First-principles data

Formula & Symmetry & Case & Functional & Remark & Result & measured \\
\hline
(010)-oriented In2AlSb3 surface & Cmc2_1 & 9.1 Å slab & r²SCAN & doubtful: it includes the strain energy of another functional's geometry & surface energy 0.29 J/m² & - \\
Cu7Al & Fm-3m & - & r²SCAN & - & density of states within about 0.4 eV of the Fermi level 0.279 states/eV per atom & - \\
WPdNi6 & P4/mmm & - & HSEsol & - & density of states within about 0.4 eV of the Fermi level 0.372 states/eV per atom & - \\
Sn2Ge4SeTe5 & P3m1 & Bi substituting for Sn (3-fold site), 1/6 substitution & HSE & - & calculated widest gap near the Fermi level 0.206 eV; calculated gap between filled and empty levels 0.000 eV & - \\
(110)-oriented ScNbO4 surface & C2/m & 3.7 Å slab & HISS+SOC & - & calculated smallest direct gap 6.525 eV & bulk ScNbO4 (monoclinic wolframite-type, P2/c): band gap 4.8 eV (powder, UV-vis diffuse reflectance) \\
Cs2IrF2Br4 & C2/m & Al substituting for Ir, 1/4 substitution & GGA-PBEsol & - & density of states within about 0.4 eV of the Fermi level 0.510 states/eV per atom; spin polarisation near the Fermi level -43.13 %; net spin moment of the cell 3.962 μB; largest spin moment on one atom 0.652 μB & - \\
In3GaTeSe2S & Pm & - & r2SCAN+D3(BJ) & - & volume 29.2 Å³ per atom & - \\
(11-20)-oriented AgInSn surface & R3m & 5.0 Å slab & r²SCAN & - & calculated band gap 0.00 eV & - \\
Sr3CuPtO6 & C2/c & - & r²SCAN & not the ground state & largest spin moment on one atom 0.633 μB & - \\
(10-10)-oriented VNiGa surface & P6_3/mmc & 10.7 Å slab & DFT-LDA & - & work function 5.22 eV & - \\
Si3GeSn2 & P3m1 & Al substituting for Si (site 5 of 6), 1/18 substitution & r²SCAN & - & lattice constant a 4.102 Å; lattice constant c 20.73 Å; mean distance from the doped site to its 4 nearest neighbours 2.557 Å; change in volume per atom 0.397 % & - \\
(001)-oriented Ir8Ni3 surface & C2/m & 9.3 Å slab & r²SCAN & - & surface energy 3.50 J/m² & - \\
1T'-TaTe2 & C2/m & I substituting for Te (site 2 of 3), 1 in 18 & DFT-LDA & doubtful: it includes the strain energy of another functional's geometry & substitution energy -0.34 eV & - \\
Zr2SnS6 & P-3m1 & neutral Sn-on-S antisite (site 2 of 3), 36-atom cell, from the pure elements & PET-OMat-S+D3(BJ) (machine-learned potential) & - & formation energy 1.65 eV & - \\
ordered PbS0.25Se0.75 & Cmmm & Te substituting for Se (site 1 of 2), 1/12 substitution & r²SCAN & - & substitution energy 0.57 eV & - \\
(100)-oriented CeCu2Si2 surface & I4/mmm & 6.0 Å slab & PET-OMat-S (machine-learned potential) & - & surface energy 1.48 J/m² & - \\